DFT results

crystal  symmetry  system  theory  remark  result  expt.
Pb4S2SeTe  P4mm  -  DFT-HSE06  -  theoretical VBM–CBM gap 0.8 eV  -
SiC  Imm2  +3% equibiaxial strain in (001)  DFT-r2SCAN  -  atomic volume 12 A^3/atom  unstrained SiC (51-layer polytype, R3m): volume = 10.34 Å³/atom (diffraction)
In2Al3PAs4  I-4m2  +1.2% shear deformation between [001] and [100]  PET-MAD-S 1.6 (machine-learned potential)  -  energy difference ΔE with respect to the unstrained lattice 0.508 meV atom⁻¹; τ 0.553 GPa  -
intermetallic IrAgIn2  Pmmm  -  DFT-HSE06  -  DOS near E_F (about ±0.2 eV) 0.283 states/eV per atom; avg. Fermi velocity v_F 9.117 10⁵ m/s  -
nickel silver nitride Ni3AgN  Pm-3m  -  TM  -  net spin moment 0.2 μB per atom  -
cobalt germanide Co7Ge  Fm-3m  -  DFT-PBEsol  -  net spin moment 1.2 μB per atom  -
LuScCS  R3m  -  DFT-HSE06  -  formation energy per atom -1.5 eV atom⁻¹  -
FrRbTiCl6  F-43m  -  r2SCAN+D3(BJ)-ATM  -  formation energy per atom -2.2 eV atom⁻¹  -
iron germanide Fe5Ge  C2/m  -  DFT-HSE06  -  DOS near E_F (about ±0.4 eV) 0.248 states/eV per atom; near-E_F spin polarization -6.90 %; maximum atom-resolved spin moment 3.069 μ_B  -
calcium actinium gallium oxide CaAcGaO4  I4mm  cell parameters taken from SrAcGaO4  DFT-r2SCAN  -  lowest zone-center optical phonon frequency (negative if imaginary) 62.96 cm^-1; average high-frequency dielectric constant 4.072; long-wavelength index of refraction (isotropic average) 2.018; birefringence Δn (n_e − n_o) 0.007  -
Be3Hg2SSe4  R3m  -  HISS  -  atomic volume 21 A^3/atom  -
palladium lead fluoride PdPbF6  R-3  -  HSE12s  doubtful: it relaxed to a cell whose proportions differ from the given one's by over 8%  atomic volume 19 A^3/atom  -
intermetallic VRuCo2  P4/mmm  -  optB88-vdW  -  formation energy per atom -0.2 eV atom⁻¹  -
Cs2Mg2SbBi  P4mm  -  optPBE-vdW  -  theoretical VBM–CBM gap 0.8 eV  -
Ba3SiO  Imma  -  HISS+SOC  -  atomic volume 31 A^3/atom  -
barium yttrium lutetium oxide Ba2YLuO5  P1  -  DFT-r2SCAN  -  ω_max(Γ) of the simulation cell 650.9 cm^-1; excess enthalpy over a mechanical mixture of Ima2 Ba2Lu2O5 and Ima2 Ba2Y2O5 0.042 meV atom⁻¹  -
manganese cobalt silicide MnCoSi2  P4/mmm  -  DFT-HSE06  -  atomic volume 10 A^3/atom  -
titanium iridium germanide Ti2IrGe5  C222  -  DFT-PBEsol  -  B_0 142 GPa  -
molybdenum aluminum carbide Mo2AlC  R-3m  cell parameters taken from Ti2AlC  DFT-HSE06  -  theoretical VBM–CBM gap 0.0 eV  -
B1 ZnO  -  -  DFT (LDA)  -  theoretical VBM–CBM gap 1.1 eV  ZnO (hexagonal): band gap = 3.2 eV (300 K, direct)
niobium tungsten titanium carbide NbWTiC3  P3m1  -  DFT-r2SCAN  without LO-TO splitting  highest optical phonon frequency at Γ 711 cm^-1  -
intermetallic BaAuSn  Imm2  -  PET-OMat-S (machine-learned potential)  -  lowest zone-center optical phonon frequency (negative if imaginary) 40.98 cm^-1  -
yttrium silver telluride YAgTe2  P212121  -  DFT-PBEsol  -  lowest zone-center optical phonon frequency (negative if imaginary) 31.57 cm^-1  -
ruthenium tungsten oxide RuWO4  I41md  -  PBEsol+SOC  -  DOS near E_F (about ±0.4 eV) 0.209 states/eV per atom  -
MgCd3S3Se  P3m1  -  DFT-r2SCAN  -  cell length a 4.171 angstrom; c-axis length 13.58 angstrom; ρ 4.357 g/cm³; nearest-neighbor distance averaged over all atoms 2.539 angstrom; minimum first-shell coordination distance d_min of S 2.500 angstrom; first-shell S bond distance (max.) 2.553 angstrom  -
Au4TeSe  P4mm  -  DFT (LDA)  -  atomic volume 23 A^3/atom  -
Mn2SiSe4  Cmmm  -  optB86b-vdW+SOC  -  DOS near E_F (about ±0.2 eV) 0.247 states/eV per atom; maximum atom-resolved spin moment 4.001 μ_B; maximum on-site orbital magnetic moment (absolute value) 0.023 μ_B  -
cesium sodium cadmium arsenide CsNaCd2As2  P-3m1  -  DFT-r2SCAN  -  hole effective mass (harmonic mean over directions) 0.091 m₀  -
strontium silver copper silicide SrAgCuSi2  F222  -  DFT-HSE06  -  atomic volume 19 A^3/atom  -
Co2AlSi  Fm-3m  +0.8% biaxial strain in the (110) plane  DFT-r2SCAN  without LO-TO splitting  highest optical phonon frequency at Γ 378 cm^-1  -
Mg2SiO4  Cmc21  -  DFT-PBEsol  -  atomic volume 9 A^3/atom  Mg2SiO4 (Pnma): volume = 10.34 Å³/atom (diffraction)
GeSiCSn  Cc  at 10 GPa  DFT-r2SCAN  -  atomic volume 17 A^3/atom  -